[r2SCAN+rVV10] V2S3 in P21/m, monoclinic: formation energy from the elements = -1.24 eV per atom
[DFT-r2SCAN] CaSn3 in R-3m, rhombohedral, (0001) slab (remark: on (0001), next to Sn): kinetic barrier to dissociative adsorption of NH3 gas with the r2SCAN meta-GGA = 0.93 eV, Ea(NH3* dissociation, r2SCAN) = 1.42 eV, energy of the NH3 dissociation transition state with the r2SCAN functional = 0.93 eV, NH3 dissociated-state energy with the fragments next to each other (r2SCAN meta-GGA) = 0.29 eV
[r2SCAN+U] NiAl2GeO6 in R3: formation energy from the elements = -2.49 eV per atom
[GW (G0W0 from r2SCAN)] r-BN in R3m, rhombohedral: calculated band-gap energy = 6.43 eV [experimental value: optical gap 5.95 eV (3-layer polytype, 8 K, micro-photoluminescence)]
[DFT-r2SCAN] cubic perovskite SrCrO3 in Pm-3m, cubic: crystal elongation from the Wulff construction = 1, particle flatness (Wulff model) = 1, percentage area of the main crystallographic form in the equilibrium habit = 100 %, weighted surface energy of the Wulff shape = 0.76 J m⁻², formation energy of a 5 nm nanoparticle = -2.611 eV per atom, sphericity of the Wulff shape = 0.95
[DFT-r2SCAN] Sc6Nb3C8 in P-1, triclinic: ρ_calc = 4.92 g/cc, energy above the convex hull of competing phases = 16 meV atom⁻¹, atomisation energy per atom = 6.84 eV per atom, electronic DOS g(EF) = 0.15 per eV per atom
[DFT-r2SCAN] CoMn3MoN5 in P63mc, hexagonal, neutral point defect V(N), at the N-rich extreme: ΔEf = 0.23 eV
[DFT-r2SCAN] CdZn4Be3Se8 in P1, triclinic: mean atomic volume = 21.2 Å³ per atom
[DFT-r2SCAN] Sr3NiCu2 in Pnma, orthorhombic: formation energy from the elements = 0.00 eV per atom
[r2SCAN+rVV10] ThNi3 in Immm, orthorhombic: mean atomic volume = 15.2 Å³ per atom
[band alignment (HSE06, as a correction to r2SCAN+rVV10)] Li2CdSiSe4 in Pmn21, orthorhombic, (0 1 0) slab, atoms: as cut, against: water: height of the HSE06 conduction band edge above the water reduction level at pH 7 = 1.38 eV, VBM offset below the O₂/H₂O redox level at pH 7 (HSE06) = 0.56 eV, limiting margin by which the HSE06 band edges straddle the water redox potentials at pH 7 = 0.56 eV
[DFT-HSE06] TlMg7RhSn15O40 in Pm, monoclinic: formation energy from the elements = -1.80 eV per atom
[DFT-r2SCAN] CaGd2O3 in I4/mmm, tetragonal, (1 1 0) slab: surface energy per unit area = 0.92 J m⁻²
[the study of doping limits (r2SCAN, against HSE06's band edges)] Na2AgZn2TaO6 in C2/m: p-type Fermi level limit above Ev = 0.25 eV, CBM energy minus n-type Fermi-level pinning energy = 2.48 eV, lower of the n-type and p-type doping limits = 0.25 eV
[r2SCAN+rVV10] Ba2SrAs2 in P21/c, monoclinic: calculated band-gap energy = 1.18 eV
[DFT-HSE06] Tl2CaTe2 in R-3m, rhombohedral: calculated band-gap energy = 1.01 eV
[DFT-r2SCAN] Mg2Pd5Te in Pbam, orthorhombic: ρ_calc = 9.07 g/cc, energy above the convex hull of competing phases = 16 meV atom⁻¹, atomisation energy per atom = 3.83 eV per atom, electronic DOS g(EF) = 0.44 per eV per atom
[DFT-r2SCAN] YCo3Ga2 in Cmmm, orthorhombic: mean atomic volume = 15.1 Å³ per atom [experimental value: YCo3Ga2 (P6/mmm): volume 15.18 Å³/atom (diffraction)]
[DFT-r2SCAN] FeCoSi2 in P21, monoclinic: K0 = 230 GPa
[DFT-r2SCAN] La2PdGa in P21/m, monoclinic: mean atomic volume = 26.9 Å³ per atom
[r2SCAN+rVV10] SrLa3Si4 in Imm2, orthorhombic: formation energy from the elements = -0.74 eV per atom
[DFT-r2SCAN] Cu2RuCl5 in Cm, monoclinic, (2 0 -1) slab, slab: large: DFT-r2SCAN CO adsorption energy = -0.86 eV
[HSE06+D3] SiSe2 in P21/c, monoclinic: mean atomic volume = 25.5 Å³ per atom [experimental value: SiSe2 (Ibam): volume 28.25 Å³/atom (diffraction)]
[r2SCAN+rVV10] Nb2KrF12 in C2/m: mean atomic volume = 15.4 Å³ per atom